{"compound": "TaNbC", "space_group": "P3m1", "method": "PET-OMAD-S (machine-learned potential)", "stiffness matrix element C44 [GPa]": 66.13}
{"compound": "Cs₂SnCdBr₃Cl₃", "space_group": "Pmmm", "method": "MACE-MPA-0 (machine-learned potential)", "lowest ω_opt(Γ) (< 0 if imaginary) [cm⁻¹]": -67.18}
{"compound": "CdZnTe2", "space_group": "R3m", "method": "LDA", "bulk modulus [GPa]": 50}
{"compound": "ordered Ge₀.₅Si₀.₅O₂", "space_group": "F-43m", "method": "r2SCAN", "electron effective mass m* [m₀]": 0.50}
{"compound": "Rb₂Sn₂O₅", "space_group": "P4/mmm", "method": "PBE", "lowest ω_opt(Γ) (< 0 if imaginary) [cm⁻¹]": 82.19}
{"compound": "wurtzite BeO", "system": "-1.6% [0001] uniaxial strain", "method": "PBEsol", "average strain perpendicular to the loading direction [%]": 0.273}
{"compound": "Zr₃SiO₈", "space_group": "Amm2", "system": "keeping the Zr₃TiO₈ lattice", "method": "PBEsol", "computed smallest valence-to-conduction band gap at the same k-point [eV]": 3.347}
{"compound": "ZrS₂", "system": "freestanding sheet, uniaxially strained by +1.5% along a shortest lattice vector, transverse dimensions unchanged", "method": "PBE", "mean nearest-neighbour distance [Å]": 2.572, "thickness between the outermost atoms [Å]": 2.873, "min. Zr–1NN distance [Å]": 2.572, "longest Zr–X distance (X = first-shell neighbor) [Å]": 2.584}
{"compound": "TiCd", "space_group": "P4/nmm", "experiment": "volume 18.88 Å³/atom (diffraction)", "method": "PBE", "mean atomic volume [Å^3/atom]": 19.2}
{"compound": "MnBi₂Te₄", "system": "freestanding sheet, biaxially strained in plane by +3%", "method": "SevenNet-0 (machine-learned potential)", "E(ε) − E(0) [meV atom⁻¹]": 8.951, "mean in-plane stress (σ_xx + σ_yy)/2 (negative in compression) [N/m]": 1.917}
{"compound": "Ti₃Nb₂N₅", "space_group": "R-3m", "method": "PBE", "formation energy per atom [eV/atom]": -1.45}
{"compound": "ordered Zr₀.₂₅Ti₀.₇₅N", "space_group": "C2/m", "system": "-1.5% [001] uniaxial strain", "method": "PBE", "mean atomic volume [Å^3/atom]": 10.2}
{"compound": "Ti₂W₂Cu", "space_group": "Cm", "system": "+1% [010] uniaxial strain", "method": "PBEsol", "density of states N(E) averaged over approximately E_F ± 0.2 eV [states/eV per atom]": 1.017, "E(ε) − E(0) [meV atom⁻¹]": 0.467, "uniaxial stress (+ tensile, − compressive) [GPa]": 1.188}
{"compound": "SnSi₁₁", "space_group": "P3m1", "method": "PBEsol", "mean atomic volume [Å^3/atom]": 21.0}
{"compound": "MgCd2ZnS4", "space_group": "P3m1", "system": "P3m1 order with 10% unlike pairs", "method": "WC", "remark": "doubtful: it includes the strain energy of another functional's geometry", "energy measured from that of the P3m1 ordering with an unlike-pair fraction of 40% [meV atom⁻¹]": 0.240}
{"compound": "ZrSSe", "system": "freestanding sheet, biaxially strained in plane by +1%", "method": "HSE06", "remark": "doubtful", "EA [eV]": 4.92}
{"compound": "HfWO₄", "space_group": "Pc", "system": "under 7.5 GPa", "method": "PBEsol", "density of states N(E) averaged over approximately E_F ± 0.4 eV [states/eV per atom]": 0.315}
{"compound": "Cd2Sn2S3Se", "space_group": "Cm", "method": "optB88-vdW", "computed VBM–CBM gap [eV]": 0.20}
{"compound": "TaMoS2Te2", "space_group": "P3m1", "system": "+2.4% biaxial strain in the (0001) plane", "method": "RPBE", "density of states N(E) averaged over approximately E_F ± 0.2 eV [states/eV per atom]": 0.541}
{"compound": "YInAlN₃", "space_group": "P2₁", "system": "[100]–[010] shear strain: +3.6%", "method": "PBE", "E(ε) − E(0) [meV atom⁻¹]": 3.877, "shearing stress (τ) [GPa]": 2.355}
{"compound": "CaMg₂", "space_group": "I4/mmm", "experiment": "CaMg2 (P63/mmc): volume 28.62 Å³/atom (diffraction)", "method": "LAK", "mean atomic volume [Å^3/atom]": 28.0}
{"compound": "RuFe₃C₄", "space_group": "R3", "system": "-2.25% (11-20) biaxial strain, out-of-plane dimension fixed", "method": "GLLB-SC", "remark": "doubtful: the k-points may have missed a band edge, or a crossing of bands", "m_h* (harmonic average over directions) [m₀]": 2.642}
{"compound": "CaV₂GeO₆", "space_group": "Cc", "method": "PBE+U", "mean atomic volume [Å^3/atom]": 12.6}
{"compound": "ordered Mg₀.₅Zn₀.₅Se", "space_group": "Pmc2₁", "method": "HSE06@PBE", "computed smallest valence-to-conduction band gap at the same k-point [eV]": 2.721}
{"compound": "GeSb₂Te₄", "system": "freestanding sheet, biaxially strained in plane by +1%", "method": "PET-OMat-S (machine-learned potential)", "E(ε) − E(0) [meV atom⁻¹]": 1.119, "mean in-plane stress (σ_xx + σ_yy)/2 (negative in compression) [N/m]": 0.753}
{"compound": "InS", "space_group": "P-6m2", "system": "+3% biaxial strain parallel to (0001)", "experiment": "unstrained InS (Pnnm): highest zone-centre phonon 317.6 cm⁻¹ (single crystal, 300 K, Raman scattering)", "method": "PBE+D3(BJ)", "remark": "without LO-TO splitting", "maximum zone-center phonon frequency (no LO-TO splitting) [cm⁻¹]": 272}
{"compound": "SrPbZrHfO₆", "space_group": "Pm", "method": "PBE", "formation energy per atom [eV/atom]": -2.94}
{"compound": "RuCoH₃", "space_group": "Cmcm", "method": "PBE", "computed VBM–CBM gap [eV]": 0.00}
{"compound": "ordered Sn₀.₅Ge₀.₅Se₂", "space_group": "P-3m1", "system": "[0001]–[1-100] shear strain: +1.5%", "method": "PBE+D3(BJ)", "mean nearest-neighbour distance [Å]": 2.661, "min. Se–1NN distance [Å]": 2.602, "longest Se–X distance (X = first-shell neighbor) [Å]": 2.712}
{"compound": "Ruddlesden-Popper Sr₃Mn₂O₇", "method": "r2SCAN", "remark": "doubtful", "density of states N(E) averaged over approximately E_F ± 0.4 eV [states/eV per atom]": 0.062, "spin polarization around the Fermi energy [%]": 14.93}
{"compound": "MoWSe4", "space_group": "P-3m1", "system": "-1.2% uniaxial strain along [11-20]", "method": "GFN1-xTB (tight binding)", "remark": "doubtful", "electron effective mass m* [m₀]": 1.07}
{"compound": "SrInSn", "space_group": "P6₃/mmc", "method": "PBEsol", "remark": "without LO-TO splitting", "maximum zone-center phonon frequency (no LO-TO splitting) [cm⁻¹]": 164}